{"compound": "SrSe3", "space_group": "Pc, #7", "method": "r2SCAN+rVV10", "shear modulus [GPa]": 14, "Young's modulus [GPa]": 37}
{"compound": "AgZn3V4O12", "space_group": "R-3, #148", "system": "gap: own, wavelength: 365, period: 100, width: 30, height: 150", "method": "r2SCAN+U, with independent particles", "film's refractive index n at 365 nm": 2.54, "film's extinction coefficient k at 365 nm": 1.26}
{"compound": "(0001)-oriented Bi2Te3 surface", "space_group": "R-3m, #166", "method": "r2SCAN+rVV10", "surface energy [J/m2]": 0.15}
{"compound": "MnCoAl5", "space_group": "P4/mmm, #123", "method": "r2SCAN", "volume [Å³/atom]": 14.7}
{"compound": "Th6Sn2As", "space_group": "P-62m, #189", "method": "r2SCAN", "theoretical band gap [eV]": 0.00}
{"compound": "HfSnO4", "space_group": "P-421m, #113", "method": "HSE06", "formation energy [eV/atom]": -2.62}
{"compound": "MgSiO3", "space_group": "P-1, #2", "system": "element: Mg", "lab value": "MgSiO3 (R-3): highest zone-centre phonon = 802 cm⁻¹ (powder, 293 K, Raman spectroscopy)", "method": "a learned potential, harmonic, on a structure that the potential relaxed and DFT didn't", "lowest optical phonon at Γ (negative if imaginary) by a learned potential [cm⁻¹]": 96, "highest phonon at Γ without the LO shift by a learned potential [cm⁻¹]": 1145, "lowest phonon among the waves that double the cell (negative if imaginary) by a learned potential [cm⁻¹]": 52, "most imaginary phonon (negative, or 0 if there is none) by a learned potential [cm⁻¹]": 0, "top of the phonon spectrum by a learned potential [cm⁻¹]": 1207, "mean phonon frequency by a learned potential [cm⁻¹]": 496}
{"compound": "Pd21Ge8", "space_group": "I41/a, #88", "method": "r2SCAN+rVV10", "shear modulus [GPa]": 36, "Young's modulus [GPa]": 102}
{"compound": "Rb2VO3", "space_group": "Cmcm, #63", "method": "r2SCAN+U", "free path beyond which half of the heat is carried at 300 K by the Boltzmann equation in r2SCAN+U [nm]": 4.2, "share of the heat-carrying phonons' scattering that is by four-phonon collisions at 300 K by the Boltzmann equation in r2SCAN+U [%]": 15.5}
{"compound": "sillenite-type Bi12TiO20", "lab value": "density = 9074 kg/m³", "method": "r2SCAN+rVV10", "density [g/cm³]": 9.17, "energy above competing phases [meV/atom]": -6, "cohesive energy [eV/atom]": 4.35}
{"compound": "CuIn3P2Te2", "space_group": "P-4m2, #115", "method": "r2SCAN", "formation energy [eV/atom]": -0.36}
{"compound": "Y3RuO7", "space_group": "C2221, #20", "method": "Boltzmann equation in r2SCAN", "remark": "without scattering by spins", "ratio of the best direction's lattice thermal conductivity to the worst's at 300 K by the Boltzmann equation in r2SCAN": 1.65, "lattice thermal conductivity in its worst direction at 300 K by the Boltzmann equation in r2SCAN [W/(m K)]": 1.87, "mean lattice thermal conductivity in r2SCAN at 300 K [W/(m K)]": 2.29}